Calculated properties

formula  space group  case  theory  remark  result  experiment
W8TcSi  P4mm, no. 99  -  r²SCAN  -  net moment 0.00 μB/atom  -
LiScRh4Ga2(11-20)  R-3m, no. 166  -  r²SCAN  -  work function 4.13 eV  -
Sc2Ta3Ge4  Pnma  -  phonons alone in PBEsol, at 300 K  -  mean free path of electrons at 300 K 5.6 nm  -
TlBiGeTe3  P-3m1, no. 164  -  r2SCAN+rVV10  -  net moment 0.00 μB/atom  -
NH4Rb4Mn2Cl9  I-4m2, no. 119  -  r2SCAN+rVV10, without spin-orbit coupling, averaged at 300 K, over all directions  -  mean hole mass 10.11 mₑ  -
IrPt  P4/nmm, no. 129  -  r²SCAN  -  density 21.78 g/cm³; energy above competing phases 15 meV/atom; cohesive energy 6.39 eV/atom; states at Fermi level 0.95 per eV per atom  -
TiRe2FeAl2  C2/m  -  r²SCAN  -  spin polarisation of the current, negative for the minority spin 0.00 %; lowest plasma frequency of any direction 2.25 eV; highest plasma frequency of any direction 3.44 eV; resistivity times mean free path 18.6 10⁻¹⁶ Ω m²; resistivity times mean free path, along the best axis 13.9 10⁻¹⁶ Ω m²; resistivity times mean free path, along the worst axis 28.0 10⁻¹⁶ Ω m²  -
RhZn2Ga(011)  Cmme, no. 67  -  r2SCAN+rVV10  -  surface energy 1.43 J/m2  -
pyrite-type MgTe2  -  -  DD-r2SCANH with spin-orbit coupling  -  calculated band gap 1.84 eV  -
PbFCl-type CaClF  -  -  r²SCAN  -  bulk modulus 56 GPa  -
Cs8Mo3O12(AsO4)  P-1, no. 2  -  r2SCAN+U  the magnetic order is undecided  net moment 0.04 μB/atom  -
Mn3Co2As5  P6_3/mmc, no. 194  -  r²SCAN  -  bulk modulus 86 GPa  -
ThC  P6_3/mmc, no. 194  -  r²SCAN  -  shear modulus 58 GPa; Young's modulus 152 GPa  -
CsPt4Si4  I4/m  -  RPBE  on (110)  potential of zero charge in RPBE -1.55 V; double layer's capacitance in RPBE 11.6 μF/cm²  -
AlF3  P2_1/m, no. 11  -  r²SCAN  -  volume 12.9 Å³/atom  AlF3 (R-3c): volume = 10.92 Å³/atom (diffraction)
Hf3NiPt2(103)  Pnma, no. 62  non-spin-polarized  r²SCAN  -  work function 3.28 eV  -